{"formula": "NaV3(SO4)2(OH)6", "sg": "R-3m", "xc": "r²SCAN+U", "remark": "the magnetic order is undecided", "largest site-resolved magnetic moment [Bohr magnetons]": 1.56, "saturation magnetic polarisation Js [T]": 0.27, "energy of the lowest non-ferromagnetic order relative to the ferromagnetic state [meV per magnetic atom]": 0.0}
{"formula": "ZnAl2SnN4", "sg": "I-42m", "xc": "r²SCAN", "calculated minimum direct band gap [eV]": 2.06}
{"formula": "As", "sg": "R3", "xc": "r²SCAN+rVV10", "cell volume per atom [Å3/atom]": 22.4, "experiment": "As (R-3m): volume 21.33 Å³/atom (78 K, diffraction)"}
{"formula": "Na3Au5Si2", "sg": "#164", "xc": "r²SCAN", "net magnetic moment μ [Bohr magnetons per atom]": 0.00}
{"formula": "Rb2Pd3Te4", "sg": "#166", "xc": "HSE06", "calculated VBM–CBM gap [eV]": 1.06}
{"formula": "CsGeBr3", "sg": "#38", "xc": "r²SCAN", "formation energy [eV/atom]": -1.24}
{"formula": "CrVO4-type FePO4", "xc": "r²SCAN+U+rVV10", "formation energy [eV/atom]": -2.18, "experiment": "FePO4 (heterosite, Pnma): formation enthalpy -299.6 kcal/mol"}
{"formula": "FeAl3O6", "sg": "R32", "xc": "r²SCAN+U", "formation energy [eV/atom]": -2.94}
{"formula": "alpha-Fe2O3", "case": "share: 12", "xc": "HSE06 with 12% exact exchange", "band gap calculated using HSE06 with 12% Hartree–Fock exchange [eV]": 1.92, "experiment": "band gap 2.2 eV (hematite)"}
{"formula": "MoO(OH)", "sg": "#4", "xc": "HSE06", "cell volume per atom [Å3/atom]": 8.8}
{"formula": "ScRh3B", "sg": "#107", "case": "non-spin-polarized", "xc": "r²SCAN", "calculated VBM–CBM gap [eV]": 0.00}
{"formula": "YGe3", "sg": "#63", "xc": "PET-OMAD, Reuss's bound at 300 K (on a structure that the potential relaxed and DFT didn't)", "MLFF Reuss bound on the bulk modulus at T = 300 K [GPa]": 74}